Simulation summary

## SrAu2Al3 (space group P6/mmm)
PBEsol results
elastic stiffness coefficient c33: 195.1 GPa
elastic stiffness coefficient c44: 49.69 GPa
unscreened plasma energy averaged over polarisation directions: 5.984 eV
in-plane Drude plasma frequency: 5.787 eV
ħω_p,c: 6.359 eV
orientationally averaged ρλ figure of merit: 13.24 10⁻¹⁶ Ω m²

## InGaTe (space group P3m1, No. 156), +2% uniaxial deformation along [0001]
r²SCAN results
cell volume per atom: 28 Å3/atom

## potassium phosphide (space group P6_3/mmc, No. 194)
LDA results
cell volume per atom: 32 Å3/atom

## Zn2HfO4 (space group Cmmm, No. 65)
HSE06 results
computed energy gap: 3.9 eV

## Y2PdAg (space group P4/mmm, No. 123)
MACE-MPA-0 (machine-learned potential) results
enthalpy of formation: -0.6 eV per atom

## Zr2InAl (space group P4/mmm, No. 123), biaxial ε∥ = +0.5%, (100) plane
PBEsol results
average DOS within approximately ±0.2 eV of the Fermi level: 0.690 states/eV per atom
mean carrier speed at the Fermi energy: 4.024 10⁵ m/s
strain energy: 0.588 meV per atom
direction-averaged in-plane stress σip (positive for tension): 0.961 GPa

## barium diphosphate (space group C2/m, No. 12)
PBEsol results
enthalpy of formation: -2.8 eV per atom

## Ag10PtAu (space group Fmmm, No. 69)
PBEsol results
cell volume per atom: 16 Å3/atom

## LiNaAl2S4 (space group I-4)
vdW-DF-cx results
remark: doubtful: it relaxed to a cell whose proportions differ from the given one's by over 8%
CBM effective mass: 0.69 mₑ

## RaSr2Se3 (space group P-3m1, No. 164)
r2SCAN+D3(BJ)-ATM results
cell volume per atom: 33 Å3/atom

## VMoP2 (space group Pmc2_1, No. 26), 2:2 superlattice
HSE06 results
computed energy gap: 0.0 eV

## Nb2TiCN2 (space group I4/mmm, No. 139)
PET-OMat-S (machine-learned potential) results
arithmetic mean of the Voigt and Reuss shear moduli: 145.4 GPa
Young's modulus (Voigt–Reuss–Hill average): 367.1 GPa
elastic stiffness coefficient c11: 500.0 GPa
elastic stiffness coefficient c12: 240.1 GPa
elastic stiffness coefficient c13: 107.2 GPa
elastic stiffness coefficient c33: 440.2 GPa

## strontium plumbate (space group R-3, No. 148)
r2SCAN+rVV10 results
cell volume per atom: 16 Å3/atom
observed: SrPbO3 (Pnma): volume 14.54 Å³/atom (diffraction)

## La2Ir2Ni (space group Immm, No. 71)
r²SCAN results
remark: without LO-TO splitting
top zone-centre optical mode: 234 cm-1

## IrPdGeSi (space group Pmn2_1, No. 31)
HISS+SOC results
computed energy gap: 0.0 eV

## Pd3AgCu2 (space group P4/mmm, No. 123)
r2SCAN+SOC results
computed energy gap: 0.0 eV

## PtZn2In (space group I-4m2, No. 119)
r2SCAN+SOC results
average DOS within approximately ±0.2 eV of the Fermi level: 0.160 states/eV per atom
mean carrier speed at the Fermi energy: 11.82 10⁵ m/s

## 3R-niobium disulfide, biaxial ε∥ = -1%, (0001) plane
PBEsol+DMFT results
maximum PM-phase persistent d-shell moment: 0.244 μB
largest instantaneous d-shell magnetic moment: 1.689 μB
mass enhancement m*/m: 1.167

## C40 chromium disilicide, biaxial ε∥ = -3%, (0001) plane
PET-MAD-S 1.6 (machine-learned potential) results
remark: without LO-TO splitting
top zone-centre optical mode: 492 cm-1
observed: CrSi2 (P6222): highest zone-centre phonon 456 cm⁻¹ (the highest Raman-active mode, at 295 K, by Raman spectroscopy, on a single crystal)

## hafnium germanate (space group C2/m, No. 12)
r2SCAN+D3(BJ)-ATM results
remark: doubtful: it includes the strain energy of another functional's geometry
enthalpy of formation: -2.7 eV per atom

## Ti4Al (space group I4/m, No. 87)
PBEsol results
remark: doubtful
resistivity ρ at 300 K: 115 μΩ-cm

## Cd2STe (space group P-4m2, No. 115), +3.6% uniaxial deformation along [100]
LDA results
computed direct band gap: 0.343 eV

## chalcopyrite zinc tin arsenide, biaxial ε∥ = -0.5%, (001) plane
HSE12s results
cell volume per atom: 25 Å3/atom
observed: unstrained ZnSnAs2 (I-42d): volume 25.04 Å³/atom (diffraction)

## CdHgS2 (space group I-42d, No. 122)
HSE06 results
unit-cell edge length a: 5.900 angstrom
lattice parameter c: 11.82 angstrom
ρ: 6.086 g/cm3
average nearest-neighbour interatomic distance: 2.553 angstrom
shortest bond length from S to its first coordination sphere: 2.549 angstrom
largest S–ligand distance in the first coordination shell: 2.565 angstrom